Simulation summary

AgAlTe2 (I-42d) by r2SCANh => static permittivity 9.0
Ba2ZnN2 (I4/mmm) by B3LYP => static permittivity 32.1
Ni₂FeSbO₆ (R3) by r2SCAN+U, with HSE06's ε∞ => static permittivity 11.5
Li₂Tl₂GeTe₄ (Fmm2) by r2SCAN+rVV10 => static permittivity 25.8
NiV₂Te₂O₁₀ (P1̄) by r2SCAN, with HSE06's ε∞ => static permittivity 22.2
Cu₂CdGeSe₂S₂ (Pmn2₁) by r2SCAN => static permittivity 11.8
chalcopyrite CdSiAs₂ by r2SCAN => static permittivity 13.9
YBiO₃ (R3c) by r2SCANh => static permittivity 18.4
Na₂MgSiO₄ (Pc) by HSE06 => static permittivity 5.4
MgZrO₃ (R3̄) by r2SCANh => static permittivity 14.8
ZnBeTe₂ (I4̄2d) by HSEsol => static permittivity 9.1
scheelite-type SrWO₄ by r2SCANh => static permittivity 8.5; vs expt.: static permittivity = 8.6 (powder, microwave permittivity measurement)